## GaY2BP4 in Pm, No. 6, on the lattice of GaIn2BP4
GW (G0W0@HSE06) results
calculated smallest direct gap: 0.745 eV

## zinc silicon diarsenide in R3m, No. 160, -1% biaxial strain in the (11-20) plane
GGA-PBEsol results
mean atomic volume: 21 Å^3/atom

## Sc2InC in R-3m, No. 166
GGA-PBEsol results
average DOS within approximately ±0.2 eV of the Fermi level: 0.547 states/eV per atom
avg. Fermi velocity vF: 3.333 10⁵ m/s
orientationally averaged unscreened plasma frequency: 3.350 eV
ħω_p,ab: 3.993 eV
ωp ∥ c: 1.336 eV
directionally averaged resistivity–mean free path product: 24.59 10⁻¹⁶ Ω m²

## La2Co4ZnGe3 in P-4m2, No. 115
TM results
remark: doubtful: it includes the strain energy of another functional's geometry
E_form: -0.5 eV/atom

## Fe3Ge in Pm-3m, +1.6% biaxial strain in the (001) plane, other dimensions held
GGA-PBEsol results
magnetic moment per atom: 1.6 μB per atom
lab value: unstrained Fe3Ge (cubic L1_2 (ε1), Pm-3m): saturation moment per atom 1.65 μB (0 K)

## CaCd2ZnTe4 in R3m, No. 160
PET-MAD-S 1.6 (machine-learned potential) results
E_form: -0.8 eV/atom

## BaPt4In in F-43m, No. 216
GGA-PBEsol results
remark: without LO-TO splitting
maximum zone-center phonon frequency (no LO-TO splitting): 204 cm^-1

## WReS3Te in P3m1, No. 156
r2SCAN+D3(BJ) results
E_form: -0.5 eV/atom

## CdZn2OTe2 in Imm2, No. 44
r²SCAN results
ω_max(Γ) of the simulation cell: 363.9 cm^-1

## MgCd2HgS4 in Pm, No. 6
r²SCAN results
mean atomic volume: 25 Å^3/atom

## GaSi2Ge in R3m, No. 160
GGA-PBEsol results
remark: without LO-TO splitting
maximum zone-center phonon frequency (no LO-TO splitting): 262 cm^-1

## arsenic sulfoiodide in P3m1, No. 156, on the lattice of SbSI
r2SCAN0 results
calculated bandgap: 2.6 eV

## NiPtBi2 in P-3m1, No. 164
GGA-PBEsol results
elastic-constant Debye temperature TD: 202.9 K

## cubic diamond (carbon), +3% biaxial strain in the (110) plane, other dimensions held
HSEsol results
calculated smallest direct gap: 6.151 eV
lab value: unstrained C (Fd-3m): smallest direct gap 7.3 eV (ultraviolet reflectance with Kramers-Kronig analysis)

## CaPdBi in F-43m, No. 216
r²SCAN results
C44: 19.70 GPa
Hill-averaged Poisson ratio: 0.329
vL (polycrystal): 3.536 km/s
S-wave velocity of the polycrystalline material: 1.785 km/s
elastic-constant Debye temperature TD: 201.8 K

## B2PAs in P-4m2, No. 115, -0.75% biaxial strain in the (100) plane
optB86b-vdW results
mean atomic volume: 13 Å^3/atom